DFT results

With r²SCAN, we obtain for HfSiO4 in I41/amd (+2% biaxial strain in the (110) plane, other dimensions held) (remark: without LO-TO splitting) a maximum zone-center phonon frequency (no LO-TO splitting) of 968 cm-1. Experimentally, unstrained HfSiO4 (I41/amd) has a highest zone-centre phonon of 1022 cm⁻¹ (powder, Raman spectroscopy).
With GGA-PBEsol, we obtain for TeSeO6 in R-3 (+2.4% uniaxial strain along [0001]) (remark: without LO-TO splitting) a maximum zone-center phonon frequency (no LO-TO splitting) of 718 cm-1.